C4H2N2O2STl2 (P21/c): theory against experiment

Volume. Experiment gives 14.26 Å³/atom (300 K, diffraction). Calculations give 13.73 Å³/atom with r2SCAN+rVV10.